DFT results

HSEsol predicts that Al2O3 (space group R-3) has a calculated band gap of 7.69 eV. In experiments on Al2O3 (phase not stated), the band gap is 8.7 eV.
PBE0@PBE predicts that Mg3P2 (space group No. 164) (biaxial ε∥ = -1%, (0001) plane) has a calculated band gap of 2.51 eV. When unstrained Mg3P2 (Ia-3) is measured, the band gap is 1.6 eV (approximate value).
PBEsol predicts that WMoGeSi3 (space group No. 6) has a calculated band gap of 0.00 eV.
PBEsol predicts that MgInAlO4 (space group No. 160) (uniaxial [1-100] strain of +2%) has a calculated band gap of 2.53 eV.
LDA gives YIn2GaO6 (space group No. 146) (lattice fixed to that of BiIn2GaO6) a calculated band gap of 1.69 eV.
PBE gives Ta3VO10 (space group Amm2) (+4.5% shear strain between [001] and [100]) a calculated band gap of 1.95 eV.
PBE gives Ca2NF (space group P-3m1) a calculated band gap of 1.67 eV.
PBEsol predicts that Hf2ZrTi3N6 (space group No. 8) (biaxial ε∥ = +2%, (001) plane) has a calculated band gap of 0.00 eV.
PBEsol predicts that K2AgF4 (space group No. 139) (biaxial ε∥ = -0.75%, (110) plane) has a calculated band gap of 0.00 eV.
GW (G0W0 from PBE) predicts that PbSnO3 (space group No. 99) (at p = 4 GPa) has a calculated band gap of 2.96 eV. When PbSnO3 (Fd-3m) at ambient pressure is measured, the band gap is 2.8 eV (powder, UV-vis diffuse reflectance).
GLLB-SC predicts that Na2GeO3 (space group No. 36) (biaxial ε∥ = -3%, (001) plane) has a calculated band gap of 6.59 eV.
HSE06@PBE predicts that MgSnO2 (space group P21/m) has a calculated band gap of 2.59 eV.
GW (G0W0 from PBE) predicts that Sn2Ge2SeTe3 (space group Pm) (-0.75% uniaxial strain along [100]) has a calculated band gap of 0.27 eV.
HSE06@PBE gives Al2SeS (space group Pmn21) (+1% uniaxial strain along [001], other dimensions held) a calculated band gap of 2.45 eV.
vdW-DF-cx gives VSbCl (space group No. 156) (remark: not the ground state) a calculated band gap of 0.00 eV.
PBEsol gives GeSi3O8 (space group No. 150) (biaxial ε∥ = -2%, (0001) plane) a calculated band gap of 4.55 eV.
PBE gives TaWCSi (space group R3m) a calculated band gap of 0.00 eV.
r2SCAN gives InGa2Al5N8 (space group P-42m) (-1.5% biaxial strain in the (001) plane) a calculated band gap of 2.91 eV.
HSE06@PBE gives CaPbZr2O6 (space group No. 25) a calculated band gap of 4.67 eV.
GW (G0W0 from PBE) predicts that h-BN (space group P63/mmc) (+1.6% uniaxial strain along [11-20]) has a calculated band gap of 4.79 eV. Experiment gives unstrained BN (hexagonal, P63/mmc) a band gap of 6.5 eV (approximate).
HSE06@PBE predicts that InGaN2 (space group P3m1) (+1% biaxial strain in the (0001) plane) has a calculated band gap of 1.13 eV. When In0.5Ga0.5N (alloy, wurtzite, P63mc) is measured, the band gap is 1.75 eV (film, 295 K, optical absorption).
LDA gives trigonal K2GeF6 (uniaxial [0001] strain of -0.75%) a calculated band gap of 6.18 eV.
HSE06@PBE predicts that InGa3Se3S (space group No. 156) (biaxial ε∥ = +2.4%, (0001) plane) has a calculated band gap of 0.95 eV.
GLLB-SC gives wurtzite CdTe (biaxial ε∥ = -0.5%, (0001) plane) a calculated band gap of 1.50 eV. Experimentally, CdTe (P63mc) has a band gap of 1.47 eV (film, UV-Vis absorption).